First-principles data

Crystal  Symmetry  Case  Functional  Result  observed
ordered Zn<sub>0.5</sub>Cd<sub>0.5</sub>B<sub>2</sub>H<sub>8</sub>  Cmm2  -  DFT-PBEsol  density ρ 2.127 g cm⁻³; mean distance to the closest neighbouring atom 1.295 Å; length of lattice vector a 8.098 Å; b lattice parameter 8.119 Å; cell parameter along the c axis 5.633 Å; Zn-site bond length averaged over the 12 nearest neighbours 2.176 Å  -
alpha-Ga2O3  R-3c  -  DFT-PBE  density ρ 6.160 g cm⁻³; mean distance to the closest neighbouring atom 1.955 Å; length of lattice vector a 5.066 Å; cell parameter along the c axis 13.64 Å; Ga-site bond length averaged over the 6 nearest neighbours 2.032 Å  density = 6.4762 g/cm³ (α (corundum type), 297 K, X-ray density), a = 4.979, c = 13.429 Å (α (corundum type), 297 K, X-ray diffraction)
cubic perovskite AlLaO<sub>3</sub>  -  ε_[110] = +1%, uniaxial  DFT (r2SCAN)  density ρ 6.502 g cm⁻³; mean distance to the closest neighbouring atom 2.051 Å; shortest bond length from La to its first coordination sphere 2.676 Å; distance from La to its farthest first-shell neighbor 2.705 Å; average strain perpendicular to the loading direction -0.208 %  unstrained AlLaO3 (rhombohedral perovskite, R-3c): density = 6.51 g/cm³
chalcopyrite MgSiAs2  I-42d  -  DFT (r2SCAN)  density ρ 3.592 g cm⁻³; mean distance to the closest neighbouring atom 2.424 Å; length of lattice vector a 5.912 Å; cell parameter along the c axis 10.70 Å; Mg-site bond length averaged over the 4 nearest neighbours 2.615 Å  a = 5.908, c = 10.6 Å